Hf2SnS2Se4 [P3m1], +2% uniaxial strain along [11-20]
functional: r2SCAN+D3(BJ)
volume: 24.8 Å³ per atom

WHf2S5Te [P3m1]
functional: LDA
volume: 19.9 Å³ per atom

TiIr [Cmmm], -1.5% biaxial strain in the (001) plane
functional: optB86b-vdW
volume: 14.6 Å³ per atom
observed: unstrained TiIr (P4/mmm): volume = 14.74 Å³/atom (diffraction)

Mo6PtCu [Pm-3]
functional: EAM (force field)
volume: 15.7 Å³ per atom

MgY2SiO6 [R-3]
functional: r2SCAN+rVV10
volume: 10.2 Å³ per atom

ordered Hf0.5Ti0.5V2 [F-43m]
functional: HSE06
volume: 15.3 Å³ per atom

ScLaPt2Al2 [P-3m1]
functional: HISS
volume: 20.1 Å³ per atom

RbNaH2 [Amm2]
functional: optB88-vdW
remark: doubtful: the cell isn't fully relaxed
volume: 19.1 Å³ per atom